First-principles data

| compound | symmetry | system | theory | remark | result | measured |
|---|---|---|---|---|---|---|
| MoO$_{2}$I$_{2}$ | #15 | - | SCAN+rVV10 | - | density of states within about 0.2 eV of the Fermi level 0.147 states/eV per atom | - |
| ErMo$_{5}$ | #123 | - | r2SCAN meta-GGA | - | density of states within about 0.2 eV of the Fermi level 1.151 states/eV per atom; spin polarisation near the Fermi level -36.19 %; largest spin moment on one atom 2.851 μB | - |
| CaAuZn$_{2}$Si | #107 | uniaxially strained by -1.2% along [100] | r2SCAN+SOC | - | density of states within about 0.2 eV of the Fermi level 0.296 states/eV per atom; energy relative to the unstrained cell 1.055 meV/atom; uniaxial stress, positive in tension -1.465 GPa | - |
| Sc$_{3}$IrGaAl$_{2}$Ge$_{2}$ | #38 | - | LDA (VWN) | - | density of states within about 0.2 eV of the Fermi level 0.288 states/eV per atom | - |
| Ta$_{2}$Al$_{3}$Sn | #69 | - | DFT-LDA | - | density of states within about 0.2 eV of the Fermi level 0.348 states/eV per atom | - |
| Pt$_{5}$Cd | #123 | - | TPSS | - | density of states within about 0.2 eV of the Fermi level 1.265 states/eV per atom | - |
| LaYInZn | #216 | - | AM05 | - | density of states within about 0.2 eV of the Fermi level 0.873 states/eV per atom; mean Fermi velocity 2.629 10⁵ m/s | - |
| NiAlGe | F-43m | +2.4% uniaxial strain along [110], other dimensions held | MS-PBEl | - | density of states within about 0.2 eV of the Fermi level 0.341 states/eV per atom; mean Fermi velocity 8.932 10⁵ m/s; energy relative to the unstrained cell 5.086 meV/atom; uniaxial stress, positive in tension 4.552 GPa | - |
| Hf$_{2}$Zr$_{2}$C | #164 | - | HSEsol | - | density of states within about 0.2 eV of the Fermi level 0.450 states/eV per atom | - |
| CaMg$_{6}$Y | #123 | - | r2SCAN+SOC | - | density of states within about 0.2 eV of the Fermi level 0.687 states/eV per atom | - |
| V$_{2}$Ag | #69 | - | HSE06 hybrid DFT | - | density of states within about 0.2 eV of the Fermi level 0.559 states/eV per atom; mean Fermi velocity 3.876 10⁵ m/s | - |
| Pt$_{3}$TeS$_{3}$Se$_{2}$ | #156 | - | HSE06+D3(BJ) | - | density of states within about 0.2 eV of the Fermi level 0.136 states/eV per atom | - |
| Fe$_{5}$Co | #65 | same cell size and shape as Fe$_{5}$Ir | r2SCAN meta-GGA | - | density of states within about 0.2 eV of the Fermi level 0.655 states/eV per atom; spin polarisation near the Fermi level -58.13 %; largest spin moment on one atom 2.911 μB | - |
| TiCuB | #63 | - | LDA (VWN) | - | density of states within about 0.2 eV of the Fermi level 0.359 states/eV per atom | - |
| FeMnNi | #107 | same cell size and shape as FePdNi | PBEsol+SOC | - | density of states within about 0.2 eV of the Fermi level 1.021 states/eV per atom; largest spin moment on one atom 3.179 μB; largest orbital moment on one atom, in size 0.053 μB | - |
| Sr$_{2}$ScLaIr | #123 | - | BLYP | - | density of states within about 0.2 eV of the Fermi level 1.437 states/eV per atom | - |
| Sr2PtZn | R3m | - | HSE06 hybrid DFT | - | density of states within about 0.2 eV of the Fermi level 0.502 states/eV per atom; mean Fermi velocity 6.004 10⁵ m/s | - |
| Ba2AuCu | Amm2 | on the lattice of Ca2AuCu | DFT (PBEsol) | - | density of states within about 0.2 eV of the Fermi level 0.816 states/eV per atom; mean Fermi velocity 3.916 10⁵ m/s; Drude plasma energy (mean over directions) 4.207 eV; resistivity times mean free path, ρλ (mean over directions) 12.96 10⁻¹⁶ Ω m² | - |
| Ba$_{2}$Au | #164 | - | DFT (PBEsol) | - | density of states within about 0.2 eV of the Fermi level 0.776 states/eV per atom; mean Fermi velocity 4.421 10⁵ m/s; shear modulus (Hill average) 6.19 GPa; Young's modulus (Hill average) 16.06 GPa; elastic constant C11 28.15 GPa; elastic constant C12 9.69 GPa | - |
| RhAg4 | I4/m | +1.2% uniaxial strain along [001] | r2SCAN meta-GGA | - | density of states within about 0.2 eV of the Fermi level 0.415 states/eV per atom; energy relative to the unstrained cell 0.489 meV/atom; uniaxial stress, positive in tension 0.820 GPa | - |
| CrGe | P213 | - | r2SCAN meta-GGA | - | density of states within about 0.2 eV of the Fermi level 0.536 states/eV per atom; spin polarisation near the Fermi level -36.64 %; largest spin moment on one atom 2.033 μB | - |
| ScMgAu$_{2}$ | #123 | - | DFT (PBEsol) | - | density of states within about 0.2 eV of the Fermi level 0.491 states/eV per atom; shear modulus (Hill average) 34.82 GPa; Young's modulus (Hill average) 93.28 GPa; elastic constant C11 122.6 GPa; elastic constant C12 76.80 GPa; elastic constant C13 88.46 GPa | - |
| Au$_{5}$InSb | #123 | - | WC | - | density of states within about 0.2 eV of the Fermi level 0.325 states/eV per atom | - |
| IrAl | #156 | same cell size and shape as NiAl | HSE06 hybrid DFT | - | density of states within about 0.2 eV of the Fermi level 0.360 states/eV per atom | - |
| CdSc2O | R3m | on the lattice of MgSc2O | DFT-LDA | - | density of states within about 0.2 eV of the Fermi level 0.668 states/eV per atom; mean Fermi velocity 2.643 10⁵ m/s | - |
| CoAuIn$_{4}$ | #123 | - | r2SCAN meta-GGA | - | density of states within about 0.2 eV of the Fermi level 0.565 states/eV per atom | - |
| TaMoW$_{6}$ | #123 | - | r2SCAN meta-GGA | doubtful: the k-mesh, or the interpolation on it, may be too coarse | density of states within about 0.2 eV of the Fermi level 0.350 states/eV per atom | - |
| ordered AuIn$_{0.5}$Al$_{1.5}$ | #115 | - | HSE06 hybrid DFT | - | density of states within about 0.2 eV of the Fermi level 0.273 states/eV per atom | - |
| Cu2SiTe3 | Imm2 | - | r2SCAN meta-GGA | - | density of states within about 0.2 eV of the Fermi level 0.119 states/eV per atom | - |
| TiOs$_{2}$Ge | #225 | - | DFT-LDA | - | density of states within about 0.2 eV of the Fermi level 0.059 states/eV per atom | - |
| WC-type NbN | - | biaxial ε$_{∥}$ = -3%, (10-10) plane | DFT (PBEsol) | - | density of states within about 0.2 eV of the Fermi level 0.125 states/eV per atom; Drude plasma energy (mean over directions) 2.451 eV; resistivity times mean free path, ρλ (mean over directions) 37.17 10⁻¹⁶ Ω m²; energy relative to the unstrained cell 47.44 meV/atom; mean in-plane stress, positive in tension -25.05 GPa | NbN (Fm-3m): plasma energy 8.89 eV (film, Drude-Lorentz fit to a published dielectric function) |
| BiSbAs$_{2}$ | #160 | +1% strain along the [1-100] axis, no transverse cell relaxation | optPBE-vdW | - | density of states within about 0.2 eV of the Fermi level 0.160 states/eV per atom; energy relative to the unstrained cell 0.662 meV/atom; uniaxial stress, positive in tension 0.732 GPa | - |